compound  space group  case  experimental value  method  volume [Å^3/atom]
ordered W0.5Mo0.5Si2  P2  (001)-plane biaxial strain: +3%  -  PET-OMat-S (machine-learned potential)  14.1
Ru2Mo2CN3  P3m1  at 12 gigapascals  -  PET-OMAD-S (machine-learned potential)  9.7
TaZrSi2  Pmmm  -  -  DFT (PBE)  17.0
CuSnO2  P4mm  -  -  rVV10  15.8
K  Im-3m  -  volume 75.62 Å³/atom (diffraction)  PET-MAD-S 1.6 (machine-learned potential)  75.4
ordered Sn0.5Si0.5  Pmma  -  -  DFT (LDA)  25.6
ordered GaSe0.75S0.25  P3m1  ordering with P3m1 symmetry, 0% of pairs unlike  -  PET-MAD-S 1.6+D3(BJ) (machine-learned potential)  23.6
wurtzite AlP  -  -  -  GFN1-xTB (tight binding)  21.5
ordered Hf0.5Zr0.5SSe  P1  ordering with P1 symmetry, 50% of pairs unlike  -  DFT (r2SCAN)  32.2
Sn2PbBaO6  P4/mmm  -1.6% axial strain in the [110] direction  -  MACE-MPA-0 (machine-learned potential)  14.2
AlGaSb2  P3m1  -  -  optB88-vdW  29.8
TiSiO4  Cmmm  -  -  DFT (r2SCAN)  9.1
Al6P2As3Sb  Cm  -  -  PET-OMAD-S (machine-learned potential)  22.9
Na2ZnSnO4  P1  -  -  DFT (PBEsol)  11.5
Mn5C2  C2/c  (001)-plane biaxial strain: +1.5%  unstrained Mn5C2 (C2/c): volume 9.66 Å³/atom (298 K, diffraction)  DFT (PBEsol)  8.9
anatase-type SnO2  I41/amd  -2% uniaxial strain along [110]  unstrained SnO2 (P42/mnm): volume 11.97 Å³/atom (diffraction)  PET-OMat-S (machine-learned potential)  14.1
hexagonal ZnTe  P63mc  -  volume 27.59 Å³/atom (diffraction)  TPSS  29.1
Ni3Al  Fm-3m  at 3 GPa  -  WC  10.9
MgAs2TiS6  R3  -  -  DFT (PBEsol)  20.6
rutile TiO2  -  (001)-plane biaxial strain: -0.5%  unstrained TiO2 (P42/mnm): volume 10.41 Å³/atom (diffraction)  GFN1-xTB (tight binding)  9.2
ordered NiSi0.25Ge0.75  Pm  -  -  PET-MAD-S 1.6 (machine-learned potential)  13.0
Ti2VNbSi4  Pmmm  -  -  DFT (r2SCAN)  14.4
ordered W0.5Mo0.5NBr  P-6m2  -  -  vdW-DF-cx  14.5
B2 AlPt  -  -  -  DFT (PBEsol)  14.3